| formula | space group | case | method | result | lab value |
|---|---|---|---|---|---|
| Au₄Ni₂TaV | C222, orthorhombic | - | PET-OMat-S (machine-learned potential) | bulk modulus 170 GPa | - |
| Mg₂SnY₃ | P-3m1, trigonal | under biaxial strain of +1.2% in the (0001) plane | rSCAN | density of states within about 0.2 eV of the Fermi level 0.619 states/eV per atom | - |
| BaIn₄O₈Pb | Pm, monoclinic | - | PBEsol | electron effective mass 0.53 m_e | - |
| kyanite (Al₂O₅Si) | - | - | M05 | computed band gap 9.17 eV | band gap 9.4 eV (kyanite, 300 K, normal-incidence specular reflectance) |
| I₆K₂RbTl₃ | C2/m, monoclinic | - | r2SCAN | electron effective mass 0.43 m_e | - |
| Au₃Ta₂ | I4/mmm, tetragonal | uniaxially strained by +2% along [100] | PBEsol | volume 17.1 Å³/atom | - |
| AlAgMo2O8 | P-3m1 | - | r2SCAN | electron effective mass 1.97 m_e | - |
| Pb2ScBiO6 | R-3 | +1.5% uniaxial strain along [0001], other dimensions held | mBJ | hole mass (harmonic mean over directions) 1.429 m_e | - |
| Fe7Co5MnNi | P4mm | - | PBEsol | density 8.662 g/cm³; mean distance to the nearest neighbour 2.417 Å; lattice constant a 2.800 Å; lattice constant c 19.54 Å; mean distance from the Mn site to its 12 nearest neighbours 2.542 Å | - |
| AlAsIn₄N₄ | I-4m2, tetragonal | - | TPSS | density of states within about 0.2 eV of the Fermi level 0.137 states/eV per atom | - |
| Ba₃Nb₂O₉Sn | P-3m1, trigonal | under biaxial strain of -2% in the (10-10) plane | r2SCAN | lattice constant c 6.980 Å; density 6.991 g/cm³; mean distance to the nearest neighbour 2.196 Å; shortest distance from Sn to its first shell of neighbours 2.045 Å; longest distance from Sn to its first shell of neighbours 2.075 Å; strain normal to the (10-10) plane 1.651 % | - |
| CuAl2O4 | Fd-3m | +0.5% uniaxial strain along [111] | PBEsol | volume 9.4 Å³/atom | unstrained CuAl2O4 (Fd-3m): volume 9.40 Å³/atom (diffraction) |